DFT results

Within HSEsol, a (010)-oriented monoclinic Sn5HgSe6 surface [No. 12] (12.5 Å slab) is found to have a theoretical smallest direct gap of 0.896 eV.

The (110) surface of Zr2Ti3Ni2 [C2/m] (14.3 Å film) was studied in HSE06, where its work function equals 3.75 eV.

Within r2SCAN, an Au dopant on a Cd site (site 1 of 2) in tetragonal ordered Mg0.625Cd0.375S [No. 81] (1 out of 6) is found to have a lattice constant a of 5.713 Å, a lattice constant c of 11.50 Å, a mean distance from the doped site to its 4 nearest neighbours of 2.500 Å and a change in volume per atom of -0.640 %.

Within HSE06, a Bi dopant on a Se site (site 2 of 2) in tetragonal ordered Rb0.5K0.5LiSe [No. 99] (1 out of 8) (remark: doubtful: the run may have ended in a false, metastable or unconverged electronic or spin state) is found to have a theoretical widest gap near the Fermi level of 1.665 eV and a theoretical gap between filled and empty levels of 0.000 eV.

A neutral vacancy on the Sn sublattice (site 5 of 5) in triclinic ordered Sn0.3125Ge0.125Si0.5625 [No. 1] (relative to the pure elements, supercell of 32 atoms) was studied in PBEsol, where its formation energy equals 0.94 eV.

Within r2SCAN, cubic Pd7Au [No. 225] is found to have a density of states within about 0.4 eV of the Fermi level of 1.513 states/eV per atom.

monoclinic ordered In0.2Al0.8As0.4Sb0.6 [No. 8] was studied in PBEsol, where its reflectance at 589 nm equals 40.24 %, its refractive index at 589 nm equals 4.333, its extinction coefficient at 589 nm equals 0.751, its refractive index at 193 nm equals 0.866 and its extinction coefficient at 193 nm equals 2.263.

An ultrathin sheet of Ta2Te2Se was studied in TASK, where its work function equals 4.59 eV.

Within BEEF-vdW, Zn substituting for Ni in Ni3N [P6322] (1 in 18) (remark: doubtful: it includes the strain energy of another functional's geometry) is found to have a substitution energy of 0.24 eV.

Within Stillinger-Weber (force field), Hg2ZnCd7S4Se6 [Cm] is found to have a shear modulus (Hill average) of 31.63 GPa, a Young's modulus (Hill average) of 80.54 GPa, a highest zone-centre vibration of the computed cell of 405.9 cm⁻¹, an energy of mixing from HgZn4S2Se3 and HgCd4S2Se3 in the R3m structure of 3.497 meV/atom, a Poisson's ratio (Hill average) of 0.273 and a longitudinal speed of sound in a polycrystal of 4.141 km/s.

Within HSE06, Cr substituting for V in TaVO5 [Pnma] (1 in 4) (remark: doubtful) is found to have a theoretical widest gap near the Fermi level of 1.907 eV.

Within r2SCAN, rhombohedral CsICl6 [No. 166] is found to have a volume of 32.9 Å³ per atom.

Within PBEsol, a (10-10)-oriented hexagonal ScNiAl surface [No. 189] (11.8 Å slab) is found to have a surface energy of 1.97 J/m².

tetragonal Pb3O4 was studied in DSH, where its theoretical widest gap near the Fermi level equals 2.718 eV and its theoretical gap between filled and empty levels equals 2.718 eV. When it is measured, the band gap is 2.1 eV (powder, optical).

Within SOGGA, a Li dopant on a Ge site (site 2 of 4) in monoclinic Sn3Ge4S3Se4 [No. 8] (1 out of 12) (remark: doubtful: it includes the strain energy of another functional's geometry) is found to have a substitution energy of -1.53 eV.

The neutral H interstitial in rhombohedral Zr3Mo3N4 [No. 155] (supercell size: 40 atoms) was studied in MS-PBEl, where its density of states within about 0.4 eV of the Fermi level equals 0.487 states/eV per atom.

Within r2SCAN, the (10-10) surface of Y2Ir3Ga [P63/mmc] (4.7 Å film) is found to have a mean distance to the nearest neighbour of 2.688 Å, a distance between the film's outermost nuclei of 3.528 Å and a shortest distance between two atoms of 2.538 Å.

Within r2SCAN, Cs2MgCl4 [I4/mmm] is found to have a bulk modulus of 21 GPa.

An As dopant on a Se site in trigonal ordered In0.25Ga0.75Te0.75Se0.25 [No. 156] (1 out of 4) was studied in HSE06+D3(BJ), where its theoretical widest gap near the Fermi level equals 0.626 eV and its theoretical gap between filled and empty levels equals 0.000 eV.

Within r2SCAN+D3(BJ), a neutral vacancy on the Zr sublattice (site 1 of 2) in trigonal HfZr2PtTe8 [No. 156] (supercell size: 36 atoms) is found to have a density of states within about 0.4 eV of the Fermi level of 0.377 states/eV per atom.

Within PBEsol, a (110)-oriented orthorhombic Zr2Co3Si4 surface [No. 64] (4.8 Å slab) is found to have a surface energy of 2.46 J/m².

a (100)-oriented tetragonal AgCl surface [No. 136] (7.1 Å slab) was studied in HSE06, where its ionization energy equals 6.88 eV. In experiments on AgCl (Fm-3m), the ionisation energy is 6 eV (photoemission threshold).

Within HSE06, a neutral Sn self-interstitial in cubic Sn3Sb4 [No. 215] (28-atom cell, Sb-rich growth conditions) (remark: doubtful: it includes the strain energy of another functional's geometry) is found to have a formation energy of 1.54 eV.

A neutral Al vacancy (4-fold site) in ScNi2Al3 [P63/mmc] (48-atom cell, from the pure elements) was studied in r2SCAN+rVV10, where its formation energy equals 1.90 eV.